Simulation summary

With GGA-PBEsol, we obtain for tetragonal ordered Sc0.75Al0.25N (I4/mmm) (+1% (001) biaxial strain) (remark: doubtful) a lowest optical phonon at the zone centre (negative if imaginary) of -76.32 cm⁻¹. Calculations on monoclinic ordered In0.75Ga0.25N (Pm) (under +2.4% shear between [010] and [100]) with GGA-PBEsol yield a lowest optical phonon at the zone centre (negative if imaginary) of 84.11 cm⁻¹. With r²SCAN, we obtain for orthorhombic HfZr2TiO8 (C222) (under uniaxial strain of -1.6% in the [001] direction) a lowest optical phonon at the zone centre (negative if imaginary) of 90.91 cm⁻¹. With SevenNet-l3i5 (machine-learned potential), we obtain for AlB2-type ScB2 (P6/mmm) (under uniaxial strain of -1% in the [11-20] direction) a lowest optical phonon at the zone centre (negative if imaginary) of 346.4 cm⁻¹. With LDA, we obtain for monoclinic InGa3N3As (Cm) a lowest optical phonon at the zone centre (negative if imaginary) of 74.50 cm⁻¹. Calculations on tetragonal MgO (P4/nmm) with PBE+D3(BJ) yield a lowest optical phonon at the zone centre (negative if imaginary) of -174.6 cm⁻¹. With SevenNet-l3i5 (machine-learned potential), we obtain for wurtzite SiC a lowest optical phonon at the zone centre (negative if imaginary) of 236.4 cm⁻¹. Calculations on tetragonal Ba2ScTaO6 (P4/mmm) (+1.5% (110) biaxial strain, out-of-plane dimension fixed) with GGA-PBE yield a lowest optical phonon at the zone centre (negative if imaginary) of -160.7 cm⁻¹. With r²SCAN, we obtain for tetragonal PbTiO3 (P4mm) (-1% (001) biaxial strain) a lowest optical phonon at the zone centre (negative if imaginary) of 100.7 cm⁻¹, a mean electronic relative permittivity of 5.847, a long-wavelength refractive index (mean over directions) of 2.418 and a birefringence (extraordinary less ordinary index) of -0.052. When unstrained PbTiO3 (P4mm) is measured, the electronic permittivity is 7 (300 K) and the refractive index is 2.668 (ceramic, at 633 nm, 300 K, ellipsometry). Calculations on tetragonal CoPtAl2 (P4/mmm) with PET-OMat-S (machine-learned potential) yield a lowest optical phonon at the zone centre (negative if imaginary) of 120.8 cm⁻¹. Calculations on orthorhombic InSc2N3 (Immm) with GGA-PBE (remark: doubtful) yield a lowest optical phonon at the zone centre (negative if imaginary) of 129.8 cm⁻¹. Calculations on monoclinic ordered Si0.5Ge0.5 (P2_1/m) (+2.4% (001) biaxial strain) with GFN1-xTB (tight binding) yield a lowest optical phonon at the zone centre (negative if imaginary) of 71.19 cm⁻¹.